Computed values

tetragonal tantalum tetrafluoride (I4/mmm) (-2% (001) biaxial strain) was studied in LDA, where its calculated band gap equals 0.0 eV.
Within GFN1-xTB (tight binding), orthorhombic niobium metal (Fddd) (-0.75% (010) biaxial strain) (remark: doubtful: it relaxed to a cell whose proportions differ from the given one's by over 8%) is found to have a V/N of 20 Å3/atom. When unstrained Nb (Im-3m) is measured, the volume is 17.98 Å³/atom (diffraction).